DFT results

HfZrPtSe6 [No. 156] by r²SCAN+rVV10 → lattice constant a 3.745 Å, lattice constant c 17.86 Å, density 7.183 g/cm³, mean distance to the nearest neighbour 2.623 Å, shortest distance from Hf to its first shell of neighbours 2.667 Å, longest distance from Hf to its first shell of neighbours 2.668 Å
AuInBi [No. 186] by r²SCAN → lattice constant a 4.537 Å, lattice constant c 8.999 Å, density 10.78 g/cm³, mean distance to the nearest neighbour 2.860 Å
Cu2VS4 [P-42m] by r²SCAN+D3(BJ) → lattice constant a 5.357 Å, lattice constant c 4.937 Å, density 3.589 g/cm³, mean distance to the nearest neighbour 2.194 Å, mean distance from S to its 3 nearest neighbours 2.229 Å
Na2YBiTe4 [P2/m], +1% biaxial strain in the (100) plane by r²SCAN → lattice constant a 7.709 Å, lattice constant b 4.499 Å, lattice constant c 8.029 Å, density 5.397 g/cm³, mean distance to the nearest neighbour 3.156 Å, shortest distance from Na to its first shell of neighbours 3.254 Å
Zr2SnS2Se4 [No. 156], +1.2% uniaxial strain along [11-20] by r²SCAN+D3(BJ) → lattice constant a 3.758 Å, lattice constant c 18.20 Å, density 5.046 g/cm³, mean distance to the nearest neighbour 2.636 Å, shortest distance from S to its first shell of neighbours 2.563 Å, longest distance from S to its first shell of neighbours 2.614 Å
CoPdNi4 [No. 65] by r²SCAN → lattice constant a 3.612 Å, lattice constant b 10.73 Å, lattice constant c 3.535 Å, density 9.696 g/cm³, mean distance to the nearest neighbour 2.472 Å, shortest distance from Co to its first shell of neighbours 2.527 Å
monoclinic Ba2BiTaO6, +1% biaxial strain in the (100) plane by r²SCAN → lattice constant a 10.47 Å, lattice constant b 6.106 Å, lattice constant c 6.171 Å, density 7.901 g/cm³, mean distance to the nearest neighbour 2.176 Å, shortest distance from Bi to its first shell of neighbours 2.329 Å
Er2BiTe [No. 166] by GGA-PBEsol → lattice constant a 4.413 Å, lattice constant c 21.68 Å, density 9.146 g/cm³, mean distance to the nearest neighbour 3.115 Å, shortest distance from Er to its first shell of neighbours 3.106 Å, longest distance from Er to its first shell of neighbours 3.140 Å
NiGa2S4 (nickel thiogallate) [No. 12], -3% uniaxial strain along [010] by rVV10 → lattice constant a 6.411 Å, lattice constant b 3.561 Å, lattice constant c 12.14 Å, density 3.912 g/cm³, mean distance to the nearest neighbour 2.299 Å, shortest distance from S to its first shell of neighbours 2.247 Å
LaI3 (lanthanum triiodide) [No. 63] by r²SCAN+D3(BJ) → lattice constant a 4.434 Å, lattice constant b 14.10 Å, lattice constant c 10.09 Å, density 5.469 g/cm³, mean distance to the nearest neighbour 3.248 Å, mean distance from I to its 2 nearest neighbours 3.267 Å; vs measured: a = 4.37 Å (powder, Debye-Scherrer X-ray diffraction, on the paper's own axes), density = 5.6 g/cm³ (orthorhombic, 298 K)
SnSi7 [No. 8] by r²SCAN → lattice constant a 13.09 Å, lattice constant b 3.941 Å, lattice constant c 6.845 Å, density 3.011 g/cm³, mean distance to the nearest neighbour 2.375 Å, β of the conventional cell 99.90 °
InBiO4 [Cmcm] by r²SCAN → lattice constant a 5.894 Å, lattice constant b 9.216 Å, lattice constant c 6.734 Å, density 7.042 g/cm³, mean distance to the nearest neighbour 2.022 Å, mean distance from In to its 6 nearest neighbours 2.171 Å